{"compound": "Si: silicon with 3 Si added, in charge state +2, structure d71937", "method": "PBEsol", "energy from the start [eV]": -0.53}
{"compound": "CuScO2 grown at 1100 °C (anion share 0.7, Cu share 1) with Mg at a doping level of 10^20.7 cm⁻³", "method": "HSE06 defect energies in mass-action equilibrium", "supersaturation [eV]": 0.251}
{"compound": "defect chalcopyrite Al2Se4Zn", "lab value": "band gap 3.52 eV (13 K, optical energy gap)", "method": "HSE06+D3", "theoretical band gap [eV]": 3.45}
{"compound": "AcBaGaO4", "space_group": "I4mm, no. 107", "system": "neutral V_{O}, O-rich regime", "method": "r²SCAN", "formation energy [eV]": 5.50}
{"compound": "Sb2Se2S", "space_group": "R-3m", "lab value": "Sb2Se2S (alloy, Pnma): band gap 1.25 eV (nanostructure, optical absorption)", "method": "HSE", "theoretical band gap [eV]": 0.31}
{"compound": "RuMo2Se4", "space_group": "P-1", "method": "r²SCAN+rVV10", "magnetic moment [μB per atom]": 0.00}
{"compound": "rock-salt LaN", "lab value": "density 6.73 g/cm³, cohesive energy 1205 kJ/mol (heats of formation)", "method": "r²SCAN+rVV10", "density [g/cm³]": 6.86, "cohesive energy [eV/atom]": 6.10}
{"compound": "Os2TiSi", "space_group": "Fm-3m", "method": "r²SCAN", "volume [Å³ per atom]": 13.5}
{"compound": "Bi2NF3", "space_group": "C2", "system": "no spin", "method": "r²SCAN+rVV10", "formation energy [eV per atom]": -1.54}
{"compound": "F6K2Ni", "space_group": "Fm-3m, no. 225", "method": "r²SCANh", "magnetic moment [μB per atom]": 0.00}
{"compound": "K5Tl(IO3)6", "space_group": "P3", "method": "r²SCAN", "formation energy [eV per atom]": -0.95}
{"compound": "c-BN with 10^18.55 cm⁻³ of Be incorporated during growth at 1700 °C and anion share 1", "method": "r²SCAN", "log10 of the holes per cm³": 17.86, "supersaturation [eV]": -0.969}
{"compound": "AsBeRb", "space_group": "P63/mmc, no. 194", "method": "r²SCAN+rVV10", "density [g/cm³]": 3.89, "cohesive energy [eV/atom]": 3.09}
{"compound": "GeKLaSe4", "space_group": "P21, no. 4", "method": "a fit to the RPA's screening (on r²SCAN's bands)", "inverse range of the screening [Å⁻¹]": 1.19}
{"compound": "K2O6P2Zn", "space_group": "P-421m, no. 113", "method": "r²SCAN", "formation energy [eV per atom]": -2.22}
{"compound": "B2CCo2Lu", "space_group": "I4/mmm, no. 139", "method": "r²SCAN", "density [g/cm³]": 8.71, "energy above competing phases [meV/atom]": 26, "cohesive energy [eV/atom]": 6.06, "states at Fermi level [per eV per atom]": 0.44}
{"compound": "LiO2Rh", "space_group": "I41/amd, no. 141", "method": "r²SCAN+rVV10", "density [g/cm³]": 6.26, "energy above competing phases [meV/atom]": 111, "cohesive energy [eV/atom]": 4.62}
{"compound": "Hf2Ni2Sn", "space_group": "P42/mnm, no. 136", "method": "r²SCAN", "volume [Å³ per atom]": 16.6}
{"compound": "CsCl-type TlY", "method": "GGA-PBE", "formation energy [eV per atom]": -0.38}
{"compound": "HfO2: polar orthorhombic HfO2 with 1 N, 1 Zr and 3 H added, and 1 Hf and 1 O removed, in charge state +2, structure 52df18", "method": "r²SCAN", "energy from the start [eV]": -0.25}
{"compound": "Au2Ca", "space_group": "I4/mmm, no. 139", "system": "(110) face", "method": "r²SCAN+rVV10", "surface energy [J/m²]": 0.81}
{"compound": "KO4RbW", "space_group": "C2/m, no. 12", "method": "r²SCAN", "density [g/cm³]": 4.57, "energy above competing phases [meV/atom]": 7, "cohesive energy [eV/atom]": 5.34}
{"compound": "Na3CH2Cl3", "space_group": "Cmme, no. 67", "method": "r²SCAN", "volume [Å³ per atom]": 17.3}
{"compound": "CsH", "space_group": "Cmcm", "lab value": "CsH (Fm-3m): band gap 4.4 eV (at zero pressure)", "method": "HSE", "theoretical least direct gap [eV]": 3.55}